Simulation summary

rhombohedral In2PBi in R3m by PET-MAD-S 1.6 (machine-learned potential) => volume 32 Å³/atom
Na2Se2S in Cmc21 by PET-OMat-S+D3(BJ) (machine-learned potential) => volume 23 Å³/atom
rhombohedral Al3B2P2As3 in R3m by GGA-PBE => volume 19 Å³/atom
rhombohedral GeBiSbTe4 in R3m by rev-vdW-DF2 => volume 32 Å³/atom
tetragonal ordered Mg0.625Zn0.375O in I4/mmm by PBEsol+D3(BJ) => volume 9 Å³/atom
HfZrTa4Nb6N12 in Cm by r²SCAN => volume 11 Å³/atom
cubic Co3Au in Pm-3m by MACE-MPA-0 (machine-learned potential) => volume 13 Å³/atom
Ti3CrCN3 in Cm by PET-OMat-S (machine-learned potential) => volume 10 Å³/atom
In3P2Sb in I-4m2 by MACE-MPA-0 (machine-learned potential) => volume 30 Å³/atom
Ba4Zr2HfPbO12 in I4/mmm by GGA-PBE => volume 15 Å³/atom
rhombohedral ScGaO3 in R3c by GGA-PBE => volume 11 Å³/atom
monoclinic Ca4SnPbO8 in P2/m by r²SCAN+rVV10 => volume 13 Å³/atom
Ba2S3 in I41md by PET-MAD-S 1.6+D3(BJ) (machine-learned potential) => volume 29 Å³/atom
tetragonal Si2CGe in P-4m2 by GGA-PBEsol => volume 15 Å³/atom
Ag3Sn in Pmmn by GGA-PBE => volume 19 Å³/atom; vs expt.: volume 18.49 Å³/atom (diffraction)
monoclinic AlInGaAs3 in Cc by r²SCAN => volume 25 Å³/atom
diamond-cubic Ge by GGA-PBE => volume 24 Å³/atom; vs expt.: volume 22.63 Å³/atom (diffraction)
dhcp Co in P63/mmc by GGA-PBEsol => volume 10 Å³/atom; vs expt.: Co (Fm-3m): volume 11.13 Å³/atom (291 K, diffraction)
2H-SiC by PET-MAD-S 1.6 (machine-learned potential) => volume 10 Å³/atom; vs expt.: volume 10.34 Å³/atom (diffraction)
Ba2HfPbO6 in P4/mmm by GGA-PBEsol => volume 15 Å³/atom
tetragonal MnSn2 in I4/mcm by GGA-PBEsol => volume 19 Å³/atom; vs expt.: volume 20.13 Å³/atom (diffraction)
rhombohedral InAlO3 in R32 by GGA-PBEsol => volume 11 Å³/atom
orthorhombic ordered Al0.5Ga0.5P in Pmmn by PET-OMAD-S (machine-learned potential) => volume 16 Å³/atom
orthorhombic ordered GeTe0.5Se0.5 in Pmc21 by rev-vdW-DF2 => volume 26 Å³/atom
monoclinic ZnSnO3 in C2/m by GGA-PBE => volume 14 Å³/atom
CuO in P42/mmc by GGA-PBEsol => volume 11 Å³/atom; vs expt.: CuO (C2/c): volume 10.13 Å³/atom (diffraction)
triclinic Sc2YInAl2N6 in P1 by GGA-PBE => volume 14 Å³/atom
monoclinic ordered Zr0.5Ti0.5GeSi in C2 by r²SCAN => volume 16 Å³/atom
Sr2MgWO6 in I4/m by SevenNet-l3i5 (machine-learned potential) => volume 13 Å³/atom
monoclinic Hf3N2 in C2/m by GGA-PBE => volume 14 Å³/atom
fluorite MgF2 in Fm-3m by PET-MAD-S 1.6 (machine-learned potential) => volume 10 Å³/atom; vs expt.: MgF2 (P42/mnm): volume 10.73 Å³/atom (diffraction)
tetragonal Sr2TiNbO6 in I4/m by AM05 => volume 12 Å³/atom